Computed values

triclinic C8H10INO [P-1, no. 2] by DD-r2SCANH -> theoretical Eg^dir 4.656 eV
hexagonal SrHfO3 [P63mc, no. 186], at 15 GPa by HSE06 -> theoretical Eg^dir 3.996 eV; vs measured: SrHfO3 (Pnma): band gap = 6.1 eV (film, spectroscopic ellipsometry)
monoclinic Cd5MgS5Se [Cm, no. 8] by GLLB-SC -> theoretical Eg^dir 2.545 eV
tetragonal Rb2CdTiO4 [I-4, no. 82], on the lattice of K2CdTiO4 by r2SCAN+D3(BJ) -> theoretical Eg^dir 4.160 eV
tetragonal Sr3Al2O6 [I4/mmm, no. 139], +2.4% biaxial strain in the (100) plane, other dimensions held by HSE06 -> theoretical Eg^dir 3.812 eV; vs measured: unstrained Sr3Al2O6 (Pa-3): band gap = 6.3 eV
rock-salt CsCl by HSE06@PBE -> theoretical Eg^dir 6.352 eV; vs measured: CsCl (Pm-3m): band gap = 8.2 eV
monoclinic CuO [C2/m, no. 12] by HSE06 (remark: doubtful) -> theoretical Eg^dir 1.141 eV
tetragonal Mg2CuInSe4 [I-4, no. 82], at 6 GPa by TASK -> theoretical Eg^dir 2.183 eV
chalcopyrite AgGaS2 by MN12-SX -> theoretical Eg^dir 2.175 eV, hole conductivity effective mass (directional harmonic mean) 0.528 m_e; vs measured: band gap = 2.7 eV (77 K, photoluminescence excitation)
rhombohedral SrSnTi2O6 [R3, no. 146], on the lattice of SrSnHf2O6 by r2SCAN -> theoretical Eg^dir 1.835 eV
trigonal ordered In0.875Ga0.125Se0.5S0.5 [P3m1, no. 156], at 2 GPa by rev-vdW-DF2 -> theoretical Eg^dir 0.466 eV
rhombohedral Sr3Bi2 [R-3c, no. 167] by HSEsol -> theoretical Eg^dir 1.026 eV, hole conductivity effective mass (directional harmonic mean) 0.303 m_e, total energy with respect to the R-3 structure 97.73 meV atom⁻¹
triclinic C6H4F4Br2As2 [P-1, no. 2] by HSE06+D3 -> theoretical Eg^dir 3.099 eV, hole conductivity effective mass (directional harmonic mean) 2.698 m_e
monoclinic PS2 [C2/m, no. 12] by r2SCAN+D3(BJ) -> theoretical Eg^dir 1.631 eV
tetragonal ordered Hf0.5Zr0.5O2 [P4/nmm, no. 129] by PBEsol -> theoretical Eg^dir 3.454 eV
Li2Cd2PSb [R3m] by HSE06 -> theoretical Eg^dir 0.449 eV
C4H8Cl2N8Zn [P21/c], at 3 GPa by DD-RSH-CAM -> theoretical Eg^dir 7.596 eV
SrLaAgS2Se [Cmcm] by optB86b-vdW -> theoretical Eg^dir 1.950 eV
trigonal KGeBiI6 [P312, no. 149] by B1WC -> theoretical Eg^dir 3.207 eV
monoclinic La2Mo4O15 [P21/c, no. 14] by HSE06 -> theoretical Eg^dir 4.712 eV
monoclinic C7H3F2As [P21/m, no. 11], at 4 GPa by HSE06+D3 -> theoretical Eg^dir 2.978 eV
GaGeP [P3m1] by PBEsol -> theoretical Eg^dir 0.765 eV
rhombohedral In2Ga2Al3P7 [R3m, no. 160] by HSE06 -> theoretical Eg^dir 1.985 eV, median optical transition energy 5.333 eV
monoclinic C2H8N6NiS2 [P21/c, no. 14], at 1 GPa by TASK -> theoretical Eg^dir 1.963 eV
tetragonal ordered In0.25Ga0.5Al0.25P [P-42m, no. 111] by PBEsol -> theoretical Eg^dir 1.370 eV
Hf2Te3SCl4 [Cm] by r2SCAN-L -> theoretical Eg^dir 1.087 eV
PbSb2O6 [P-31m], -4.5% biaxial strain in the (0001) plane by LAK -> theoretical Eg^dir 3.943 eV
ZrPtS4 [P2/m], +0.5% uniaxial strain along [001] by HSE06+D3 -> theoretical Eg^dir 1.879 eV, energy relative to the unstrained structure 0.118 meV atom⁻¹, uniaxial stress σ (positive in tension) 0.441 GPa
Cs2RbAsF6 [Fm-3m], -2.4% biaxial strain in the (110) plane by HSE06 -> theoretical Eg^dir 5.874 eV, energy relative to the unstrained structure 4.567 meV atom⁻¹, mean in-plane stress σ∥ (positive = tensile) -1.345 GPa
triclinic C4H5N3O5 [P-1, no. 2], -1.5% biaxial strain in the (001) plane by r2SCAN+D3(BJ) -> theoretical Eg^dir 2.839 eV
cubic BaS [Pm-3m, no. 221], at 3 GPa by HSE06 -> theoretical Eg^dir 2.424 eV; vs measured: BaS (phase not stated) at ambient pressure: smallest direct gap = 3.94 eV (2 K, at X)
hexagonal InGaS3 [P61, no. 169], -1% biaxial strain in the (0001) plane by HSE06 -> theoretical Eg^dir 3.282 eV, energy relative to the unstrained structure 1.067 meV atom⁻¹, mean in-plane stress σ∥ (positive = tensile) -0.649 GPa; vs measured: unstrained InGaS3 (P61): band gap = 2.73 eV (imaging spectroscopic ellipsometry)